Benchmark for C17H17N3O4 (P1)

Volume
- calculated, r²SCAN+rVV10: 8.72 Å³/atom
- experiment: 9.09 Å³/atom (100 K, diffraction)